Computed values

* HfCuSn (P63mc), +2% uniaxial strain along [1-100]: MACE-MPA-0 (machine-learned potential) elastic strain energy 3.531 meV atom⁻¹, uniaxial stress (+ tensile, − compressive) 2.975 GPa
* ordered Ti₀.₅Hf₀.₅Ga₃ (No. 123): r²SCAN volume per atom 16.1 Å3/atom
* Ga₂AlPAs₂ (No. 119): r²SCAN volume per atom 21.9 Å3/atom
* COS (carbonyl sulfide) (No. 160), at 3 GPa: HSE06+BSE EB of the lowest-lying direct exciton 2.892 eV, photon energy of the first optically allowed exciton resonance 4.928 eV, index of refraction at 589 nm (excitons included) 1.941 [experimental value: COS (R3m): refractive index = 1.574 (film, at 670 nm, 50 K, two-angle laser interferometry)]